Computed values

C6O3N6 in P21 was studied in r2SCAN+rVV10, where its magnetic moment per atom equals 0.00 μ_B/atom.
Within r2SCAN+DMFT at 600 K with a fixed double counting, paramagnetic, with an assumed rate for phonons, intermetallic Mn<sub>2</sub>Pd<sub>3</sub> in I4/mmm is found to have a Seebeck coefficient S at T = 600 K from dynamical mean-field theory of 34.1 μV K⁻¹.
Within r2SCAN, hafnium titanium nitride (HfTiN) in Cmmm is found to have a ΔE<sub>f</sub> of -1.41 eV per atom.
Within r2SCAN+U, cesium vanadium fluoride (Cs<sub>3</sub>VF<sub>8</sub>) in P6<sub>3</sub>mc is found to have a maximum thickness-mode coupling k_t² for longitudinal bulk acoustic waves of 2.3 %, a largest d<sub>33</sub> over all crystal orientations of 10.1 pC/N, a maximum longitudinal piezoelectric stress coefficient of 0.25 C m⁻², a highest e<sub>31</sub>,f of a substrate-clamped film of 0.19 C m⁻², a maximum longitudinal piezoelectric voltage coefficient of 146.7 mV m/N and a highest thin-film figure of merit for energy harvesting (e31,f²/ε) of 0.5 GPa.
TlSrCl3 in Cmcm was studied in rev-vdW-DF2, where its V/N equals 30.8 Å^3/atom.
Within HSE06, gallium tin oxide (Ga<sub>4</sub>SnO<sub>8</sub>) in C2/m is found to have a calculated band gap E<sub>g</sub> of 4.06 eV.
mercury hafnium sulfide (HgHfS<sub>2</sub>) in R-3m was studied in HSE06, where its calculated band gap E<sub>g</sub> equals 0.52 eV.
barium bismuth tantalate (105) in I4/mmm was studied in r2SCAN, where its γ<sub>surf</sub> equals 0.89 J/m2.
Within r2SCAN, intermetallic Sc<sub>3</sub>IrZn<sub>2</sub> (10-10) in P-3m1 is found to have a WF of 3.58 eV.
Within an independent-particle absorption spectrum (r2SCAN, shifted to HSE06's gap), silver zinc indium telluride (AgZn<sub>2</sub>InTe<sub>4</sub>) in I-4 is found to have a calculated absorption onset relative to the band gap of 0.04 eV, a birefringence at a wavelength of 589 nm of 0.044 and an index of refraction n for 589 nm light of 3.21.
Within HSE06, HgBeTe2 in I-42d is found to have a calculated minimum vertical gap between the valence and conduction bands of 1.89 eV.
Within G₀W₀@r2SCAN, As1 Te1 Zr2 in R3m is found to have a G0W0 electron lifetime at 2 eV of 3.8 fs, a mean free path for inelastic scattering of 2 eV electrons at the G0W0 level of 1.0 nm, a mean free path for inelastic scattering of 5 eV electrons at the G0W0 level of 0.7 nm, a G0W0 quasiparticle lifetime of holes 2 eV below the Fermi level of 5.9 fs and a hole IMFP at 2 eV (G0W0) of 2.4 nm.
ordered Hf<sub>0.75</sub>Ti<sub>0.25</sub>O<sub>2</sub> in I-42m was studied in r2SCAN, where its ΔE<sub>f</sub> equals -3.65 eV per atom.
Within r2SCAN+rVV10, lanthanum hafnium oxide (La<sub>3</sub>HfO) in Pm-3m is found to have a ρ<sub>calc</sub> of 7.85 g/cm^3, a ΔE vs. competing phases of 133 meV atom⁻¹, a cohesion energy of 5.56 eV per atom and an electronic DOS g(E<sub>F</sub>) of 0.87 per eV per atom.
Within r2SCAN, B1 Cu3 Se4 in I-42m is found to have a magnetic moment per atom of 0.00 μ_B/atom.
Within AMSET (r2SCAN's bands fitted to HSE06's, with spin-orbit coupling), CdAlBiTe in Pca21 (temperature: 300, bands: hse06, carriers: electrons, doping: 19) is found to have an electron mobility at 300 K (AMSET) of 3983 cm²/Vs, an AMSET electron mobility along the second-best axis at 300 K of 3874 cm²/Vs, a polar optical phonon (POP) fraction of intrinsic electron scattering at 300 K of 97 %, a 1/τ<sub>POP</sub> (electrons, pure crystal, 300 K) of 8.6 per ps, an electron drift mobility μ computed using AMSET at a carrier density of 10¹⁹ cm⁻³ and 300 K of 1522 cm²/Vs and an electrical conductivity σ calculated with AMSET for 10¹⁹ cm⁻³ electron doping at 300 K of 2438 S/cm.
The (001) surface of layered perovskite Sr2MoO4 in I4/mmm was studied in r2SCAN, where its γ<sub>surf</sub> equals 0.86 J/m2.
lithium iron fluoride (LiFeF<sub>3</sub>) in Cmc2<sub>1</sub> was studied in r2SCAN+U, where its MFP above which phonons contribute half of κ<sub>L</sub> at 300 K from the Boltzmann transport equation with r²SCAN+U equals 13.9 nm and its four-phonon contribution to the total scattering rate of heat-carrying phonons at 300 K (BTE, r2SCAN+U) equals 11.9 %.
Within r2SCAN, at 300 K with vibrations, antiperovskite Y3TlC in Pm-3m is found to have an equilibrium volume at 300 K (r2SCAN + phonons) of 23.90 Å^3/atom.
chalcopyrite AISe in I-42d was studied in Boltzmann equation in r2SCAN, where its fraction of the phonon thermal conductivity carried by interband tunneling at 300 K (r2SCAN BTE) equals 13.07 %, its maximum-to-minimum directional phonon thermal conductivity ratio at 300 K from the r²SCAN functional equals 1.01, its lattice thermal conductivity along the least conductive direction at 300 K (r2SCAN) equals 0.84 W/m·K, its average frequency-normalised phonon broadening at 300 K at the r2SCAN level equals 6.4 % and its directionally averaged lattice thermal conductivity κ<sub>L</sub> at 300 K from the r2SCAN phonon BTE equals 0.85 W/m·K. In experiments on it, the thermal conductivity is 0.99 W/(m K) (polycrystal, 300 K).
PdIr2F9 in P321 (temperature: 300) was studied in Boltzmann equation in PET-OMat, on a structure that the potential relaxed and DFT didn't (remark: without scattering by electrons or spins), where its average κ<sub>L</sub> at 300 K (MLIP, BTE) equals 2.24 W/m·K, its lattice contribution to the thermal conductivity at 300 K, maximum over all directions (Boltzmann transport, machine-learnt potential) equals 3.04 W/m·K, its lowest directional lattice thermal conductivity at 300 K from the Boltzmann transport equation with a machine-learning interatomic potential equals 1.84 W/m·K, its lattice thermal conductivity anisotropy ratio κ<sub>max</sub>/κ<sub>min</sub> at 300 K (BTE, machine-learned potential) equals 1.65, its κ<sub>L</sub>,avg (300 K, isotopically pure, BTE, MLIP) equals 2.24 W/m·K and its BTE-calculated a-axis lattice thermal conductivity κ<sub>L</sub> at T = 300 K using a machine learning potential (MLP) equals 1.84 W/m·K.
Within r2SCAN, iridium germanide (Ir<sub>3</sub>Ge<sub>5</sub>) in P2<sub>1</sub>/c is found to have a modulus of rigidity of 87 GPa and a modulus of elasticity of 222 GPa.
Sc4In2O9 in P-3c1 was studied in HSE06, where its lattice contribution to the thermal conductivity at 300 K, maximum over all directions (Boltzmann transport, HSE06) equals 9.71 W/m·K.
Within the Boltzmann equation for a metal (r2SCAN, scaled by Ziman's formula, with PBEsol's spin-orbit correction), intermetallic Ta<sub>4</sub>Nb<sub>4</sub>Re in C2/m (spin-orbit: if heavy) is found to have a phonon-limited resistivity at 77 K from the Ziman formula (r2SCAN, including any spin-orbit correction) of 4.99 μΩ cm.